Calculated properties

| formula | space group | system | experiment | method | remark | result |
|---|---|---|---|---|---|---|
| Ca6Si2O | P21/c, No. 14 | Ti_Ca defect (site 1 of 3), site fraction 1/24 | - | r²SCAN | - | cell length a 6.739 Å; cell length b 6.866 Å; lattice constant c 11.65 Å; mean distance between the dopant and the closest atom 2.247 Å; volume change per atom -1.582 % |
| LiBC2O4F2 | Cmcm, No. 63 | N_O defect (site 1 of 2), site fraction 1/16 | - | HSE06 | - | cell length a 6.437 Å; cell length b 12.18 Å; lattice constant c 6.578 Å; mean distance between the dopant and the closest atom 1.250 Å; volume change per atom 6.770 % |
| CaPdNi3B | P6/mmm, No. 191 | Ga_B defect, site fraction 1/6 | - | r²SCAN | - | cell length a 5.088 Å; lattice constant c 7.190 Å; mean dopant–neighbour distance over the 6 closest atoms 2.245 Å; volume change per atom 2.863 % |
| Mn2Ta2O7 | C2/m, No. 12 | - | - | HSE06 | not the ground state | cell length a 6.572 Å; cell length b 9.109 Å; lattice constant c 5.383 Å; D_calc 6.120 g/cm3; mean NN distance 1.905 Å; cell angle beta (conventional cell) 100.6 deg |
| Fe5Al3B2 | P4/mbm | O substituting for B, 25% O | - | PBEsol | - | cell length a 8.705 Å; lattice constant c 2.744 Å; mean dopant–neighbour distance over the 6 closest atoms 2.127 Å; volume change per atom 2.335 % |
| ZnO | I4/m, No. 87 | - | ZnO (hexagonal (6mm), P63mc): density 5.68 g/cm³ (single crystal) | HSE06 | - | cell length a 8.238 Å; lattice constant c 3.371 Å; D_calc 4.726 g/cm3; mean NN distance 1.913 Å; shortest interatomic distance d_min 1.913 Å |
| GaAlPAs | Pmm2, No. 25 | Hg_Al defect, site fraction 1/8 | - | r²SCAN | - | cell length a 3.941 Å; cell length b 3.958 Å; lattice constant c 5.591 Å; mean dopant–neighbour distance over the 4 closest atoms 2.552 Å; volume change per atom 1.193 % |
| ZnWO4 | P2/c, No. 13 | Ir_Zn defect, site fraction 1/4 | - | r²SCAN | - | cell length a 4.652 Å; cell length b 5.710 Å; lattice constant c 4.986 Å; mean dopant–neighbour distance over the 6 closest atoms 2.066 Å; volume change per atom 0.021 % |
| NbWMo2Te8 | P-6m2, No. 187 | As_Te defect (site 4 of 4), site fraction 1/32 | - | r2SCAN+rVV10 | - | cell length a 3.575 Å; lattice constant c 27.99 Å; mean dopant–neighbour distance over the 3 closest atoms 2.529 Å; volume change per atom -1.012 % |
| SrLaCu2As2 | P-3m1, No. 164 | Ta_Sr defect, site fraction 1/4 | - | r²SCAN | - | cell length a 4.145 Å; lattice constant c 8.356 Å; mean dopant–neighbour distance over the 12 closest atoms 3.086 Å; volume change per atom -5.370 % |
| PuZn2 | Fd-3m, No. 227 | W_Pu defect, site fraction 1/8 | - | PBEsol | - | cell length a 7.439 Å; mean dopant–neighbour distance over the 16 closest atoms 3.061 Å; volume change per atom -3.795 % |
| CaZr3N4 | P63/mmc, No. 194 | Hf_Zr defect (site 2 of 2), site fraction 1/18 | - | r²SCAN | - | cell length a 3.264 Å; lattice constant c 21.87 Å; mean dopant–neighbour distance over the 6 closest atoms 2.238 Å; volume change per atom -0.139 % |
| monoclinic BaBiO3 | C2/m, No. 12 | Y_Ba defect, site fraction 1/6 | - | r²SCAN | - | cell length a 10.59 Å; cell length b 6.189 Å; lattice constant c 6.151 Å; mean dopant–neighbour distance over the 5 closest atoms 2.288 Å; volume change per atom -0.571 % |
| Mg4Hf4Cu3AgIn4 | P-43m | - | - | r²SCAN | - | cell length a 6.720 Å; D_calc 8.584 g/cm3; mean NN distance 2.888 Å; average distance between Hf and its 14 nearest neighbours 3.103 Å |
| B2NP | Pmn21 | - | - | HSE06 | - | cell length a 2.865 Å; cell length b 5.055 Å; lattice constant c 4.715 Å; D_calc 3.239 g/cm3; mean NN distance 1.671 Å; shortest interatomic distance d_min 1.570 Å |
| 6H-BaRuO3 | - | Rb_Ba defect (site 1 of 2), site fraction 1/6 | - | r²SCAN | - | cell length a 5.714 Å; lattice constant c 13.96 Å; mean dopant–neighbour distance over the 12 closest atoms 2.894 Å; volume change per atom -0.330 % |
| YScCSe | R3m, No. 160 | - | - | HSE06 | - | cell length a 3.598 Å; lattice constant c 19.39 Å; D_calc 5.152 g/cm3; mean NN distance 2.511 Å; shortest interatomic distance d_min 2.396 Å |
| HgZn3Te4 | P1, No. 1 | Sb_Te defect (site 4 of 4), site fraction 1/16 | - | r²SCAN | - | cell length a 4.374 Å; cell length b 7.621 Å; lattice constant c 7.635 Å; mean dopant–neighbour distance over the 4 closest atoms 2.616 Å; volume change per atom -0.371 % |
| PrC3O6H3 | R3m | - | a = 10.634, c = 4.081 Å (296 K, X-ray diffraction) | PBEsol | - | cell length a 10.59 Å; lattice constant c 4.046 Å |
| MgSc4PdCu2 | R-3m, No. 166 | Ni_Pd defect, site fraction 1/4 | - | r²SCAN | - | cell length a 4.694 Å; lattice constant c 23.14 Å; mean dopant–neighbour distance over the 8 closest atoms 2.744 Å; volume change per atom -0.896 % |
| CaIrO3-type MgSiO3 | - | As_Si defect, site fraction 1/12 | - | HSE06 | - | cell length a 2.702 Å; cell length b 9.128 Å; lattice constant c 6.691 Å; mean dopant–neighbour distance over the 6 closest atoms 1.952 Å; volume change per atom 2.030 % |
| RuO2 | Pa-3, No. 205 | Au_Ru defect, site fraction 1/16 | - | r²SCAN | - | cell length a 4.855 Å; mean dopant–neighbour distance over the 6 closest atoms 2.113 Å; volume change per atom 1.036 % |
| CsUCuS3 | Cmcm, No. 63 | N_S defect (6-fold site), site fraction 1/18 | - | PBEsol | - | cell length a 3.878 Å; cell length b 15.19 Å; lattice constant c 10.11 Å; mean distance between the dopant and the closest atom 1.990 Å; volume change per atom -0.814 % |
| Hg2Zn5Se7 | Imm2, No. 44 | Al_Hg defect, site fraction 1/4 | - | r²SCAN | - | cell length a 4.111 Å; cell length b 28.74 Å; lattice constant c 5.773 Å; mean dopant–neighbour distance over the 4 closest atoms 2.424 Å; volume change per atom -0.353 % |